SevenNet-0+D3(BJ) (machine-learned potential) run on TaNbO₅ [Pmm2, #25], +0.5% uniaxial strain along [001] (remark: doubtful) finished: energy difference ΔE with respect to the unstrained lattice = 0.277 meV/atom, uniaxial stress (tension positive) = 1.404 GPa
GGA-PBEsol run on CaCu5-type LaCu₅ [P6/mmm, #191] finished: heat of formation = -0.1 eV/atom; vs expt.: formation enthalpy -75.7 kJ/mol, or -0.131 eV/atom (298 K)
PW91 run on AuInSn [Cm, #8], +1% biaxial strain in the (001) plane finished: average DOS within approximately ±0.2 eV of the Fermi level = 0.326 states/eV per atom
GGA-PBEsol run on RhPtGa2 [P4/mmm] finished: product of resistivity and electron mean free path in the ab plane = 7.789 10⁻¹⁶ Ω m², ρλ product along [001] = 20.88 10⁻¹⁶ Ω m²
GFN1-xTB (tight binding) run on GeSi₃C₃Sn [R3m, #160] finished: average DOS within approximately ±0.2 eV of the Fermi level = 0.113 states/eV per atom
r²SCAN run on SrSi2-type barium silicide finished: density ρ = 4.205 g/cc, ⟨dNN⟩ = 2.765 Å, a-axis lattice constant = 6.736 Å, mean Ba-site bond distance (CN = 8) = 3.400 Å; vs expt.: a = 6.715 Å; BaSi2 (orthorhombic BaSi2 type, Pnma): density 3.68 g/cm³
GGA-PBEsol run on HfSiO4 [F-43m] (remark: doubtful) finished: directional harmonic mean hole mass ⟨1/mh*⟩⁻¹ = 1.950 mₑ
PET-OMat-S (machine-learned potential) run on K₃Au₃Sb₂ [R-3m, #166] finished: volume = 32 Å3/atom; vs expt.: volume 29.83 Å³/atom (diffraction)
vdW-DF-cx run on SrPbZr2O6 [P4/mmm], on the lattice of SrPbTi2O6 finished: theoretical minimum direct band gap = 3.428 eV
PET-OMAD-S (machine-learned potential) run on Na₂TiMoO₆ [R3, #146] finished: volume = 11 Å3/atom
GFN1-xTB (tight binding) run on NbTi₅O₁₂ [C2/m, #12], -2.4% biaxial strain in the (001) plane finished: energy difference ΔE with respect to the unstrained lattice = 10.16 meV/atom, average in-plane stress (tensile positive) = -7.550 GPa
GGA-PBEsol run on Ni₂AlAs [Pmc2₁, #26] finished: a-axis lattice constant = 3.563 Å, lattice constant b = 5.568 Å, c lattice constant = 5.251 Å, density ρ = 6.991 g/cc, ⟨dNN⟩ = 2.337 Å, d_min(Al–first shell) = 2.371 Å
GGA-PBEsol run on InBNP [Cm] finished: volume = 13 Å3/atom
rSCAN run on Pb₂Si₄C₃Ge₃ [P3m1, #156] (remark: doubtful: it includes the strain energy of another functional's geometry) finished: heat of formation = 0.5 eV/atom
GGA-PBE run on AlZrCN [P4/mmm, #123], -1.5% biaxial strain in the (001) plane finished: volume = 11 Å3/atom
r²SCAN run on NbMoCN [P3m1, #156], +1.5% uniaxial strain along [0001] finished: a-axis lattice constant = 2.946 Å, c lattice constant = 5.620 Å, density ρ = 8.446 g/cc, ⟨dNN⟩ = 2.180 Å, d_min(C–first shell) = 2.154 Å, longest C bond length in the first coordination shell = 2.232 Å
PET-OMat-S (machine-learned potential) run on CaCo₂CO [Fmmm, #69], at 8 GPa (remark: doubtful: it relaxed to a cell whose proportions differ from the given one's by over 8%) finished: volume = 13 Å3/atom
r²SCAN run on GaAlS₃ [R-3, #148] finished: volume = 18 Å3/atom
HSEsol run on InGaAlAs3 [Imm2] finished: theoretical band gap = 1.0 eV
MEAM (force field) run on MnFeNi₆ [P4/mmm, #123] finished: Hill shear modulus = 78.84 GPa, polycrystalline Young's modulus (Hill) = 206.6 GPa, second-order elastic constant C11 = 293.3 GPa, second-order elastic constant C12 = 100.8 GPa, second-order elastic constant C13 = 147.9 GPa, second-order elastic constant C33 = 252.1 GPa
GW (G0W0 from PBE) run on KCdCO₃F [P-6m2, #187] finished: theoretical minimum direct band gap = 3.860 eV; vs expt.: optical gap 5.46 eV (powder, UV-vis diffuse reflectance)
r²SCAN run on ordered Si₀.₅Sn₀.₅ [P6₃mc, #186] finished: theoretical band gap = 0.4 eV
r²SCAN run on CaCd2Sb2 [P-3m1] finished: Hill shear modulus = 21.96 GPa, polycrystalline Young's modulus (Hill) = 56.62 GPa, second-order elastic constant C11 = 86.34 GPa, second-order elastic constant C12 = 32.71 GPa, second-order elastic constant C13 = 23.87 GPa
LDA run on ordered GeS₀.₅Se₀.₅ [Pmn2₁, #31] (remark: doubtful) finished: electron band mass = 0.28 mₑ